iron monoboride (FeB) [Cmcm] ((001) plane strained biaxially by -1.2%) was studied in mBEEF, where its V/N equals 8 A^3/atom. In the lab, unstrained FeB (Pnma) shows a volume of 8.23 Å³/atom (300 K, diffraction). Within PBEsol, Ba6ZrS8 [Fm-3m] is found to have an orientationally averaged electronic relative permittivity εr,∞ of 5.009, a mean long-wavelength refractive index of 2.238 and a signed birefringence (nε − nω) of 0.000. Sc2RuCo3 [R-3m] was studied in LDA, where its net magnetic moment μ equals 0.0 Bohr magnetons per atom. Within r2SCAN50, the calcium silver sulfide CaAg₂S₂ [P-3m1] is found to have a calculated minimum vertical band gap of 4.477 eV. the sodium silver thallium bromide Na₂AgTlBr₆ [R3] was studied in PET-OMat-S (machine-learned potential), where its modulus of rigidity (Hill average) equals 6.13 GPa, its isotropic Young's modulus in the Voigt–Reuss–Hill (VRH) scheme equals 16.81 GPa, its elastic stiffness coefficient c11 equals 30.13 GPa, its elastic stiffness coefficient c12 equals 18.20 GPa, its elastic stiffness coefficient c13 equals 16.94 GPa and its elastic stiffness coefficient c33 equals 31.06 GPa. the potassium lutetium telluride KLuTe₂ [R-3m] was studied in r2SCAN, where its electron effective mass equals 0.46 m0. Within r2SCAN, the lanthanum gold oxide LaAuO₂ [R-3m] (external pressure of 4 GPa) is found to have a change in cell volume of -3.487 %. Within PBEsol+D4, zinc-blende aluminium arsenide [F-43m] ((111) plane strained biaxially by +1%) (remark: without LO-TO splitting) is found to have a highest optical phonon frequency at Γ of 356 cm⁻¹. Experiment gives unstrained AlAs (zinc blende, F-43m) a highest zone-centre phonon of 363 cm⁻¹ (Raman). the calcium lanthanum tantalum oxide Ca₂LaTaO₆ [R-3] (external pressure of 10 GPa) was studied in WC, where its calculated band gap equals 3.8 eV. Within PBEsol, CaIr2Ge2 [I4/mmm] is found to have a lattice parameter along the a axis of 4.136 Å, a cell length c of 10.32 Å, a ρ of 10.71 g cm⁻³ and an average distance from each atom to its closest neighbor of 2.594 Å. CaPbCdO2ICl [Cm] was studied in RS-DDH, where its calculated band gap equals 4.5 eV. CaCuTeF [P4/nmm] ((001) plane strained biaxially by -1.5%) was studied in SevenNet-0 (machine-learned potential), where its lowest Γ-point phonon frequency excluding acoustic modes (imaginary reported as negative) equals 40.28 cm⁻¹.